Crystal	Symmetry	System	Theory	Remark	Result	experiment
Ta₁₈Nb₈HgBi₄	P4/mmm, No. 123	-	r²SCAN	-	heat of formation 0.00 eV per atom	-
Y6TiV5O24	I-4m2	-	r2SCAN+U	-	bulk modulus K 138 GPa	-
AlBH4	F-43m	-	r2SCAN+rVV10	-	net magnetization 0.00 Bohr magnetons per atom	-
CaCeAlGeO₆	R3, No. 146	-	r2SCAN+U	the magnetic order is undecided	net magnetization 0.10 Bohr magnetons per atom	-
TaMo₄Ga	Cmmm, No. 65	(100) face	r²SCAN	-	surface formation energy 2.49 J/m^2	-
BaSnSb₂	I4/mcm, No. 140	(112) face	r2SCAN+rVV10	-	surface formation energy 0.59 J/m^2	-
La₃Si₆N₁₁	P4bm, No. 100	ion: Cu, by: interstitial, directions: 1	a search for hops corrected in HSE06 (with a learned potential, which alone relaxed some or all structures)	-	HSE06 diffusion barrier for interstitial copper along the most favourable path 3.47 eV	-
BP	R3m	-	HSE	-	calculated smallest valence-to-conduction band separation at the same k-point 3.96 eV; density 3.00 g cm⁻³	BP (F-43m): smallest direct gap = 4.25 eV (film, photo- and electroreflectance); BP (sphalerite, F-43m): density = 2.9 g/cm³ (low-temperature form)